formula & symmetry & case & method & mean atomic volume [Å^3/atom] & measured \\
\hline
zircon-type ScPO4 & I41/amd & - & PBEsol & 10.5 & volume 10.43 Å³/atom (diffraction) \\
AlNaK$_{2}$F$_{6}$ & #225 & - & CHGNet 0.3.0 (machine-learned potential) & 14.0 & volume 13.36 Å³/atom (diffraction) \\
antifluorite SnMg$_{2}$ & - & P = 1 GPa & MACE-MPA-0 (machine-learned potential) & 25.4 & SnMg2 (Fm-3m) at ambient pressure: volume 25.80 Å³/atom (diffraction) \\
GaBP2 & P-4m2 & - & AM05 & 15.5 & - \\
AlYN$_{2}$ & #156 & (0001)-plane biaxial strain: -1% & PET-OMat-S (machine-learned potential) & 14.3 & - \\
half-Heusler SnAuSc & #216 & - & LDA & 21.4 & volume 22.04 Å³/atom (diffraction) \\
rutile SnO$_{2}$ & - & P = 3 GPa & vdW-DF-cx & 12.5 & SnO2 (P42/mnm) at ambient pressure: volume 11.91 Å³/atom (diffraction) \\
Heusler Pd$_{2}$LiGe & #225 & - & LDA & 13.1 & - \\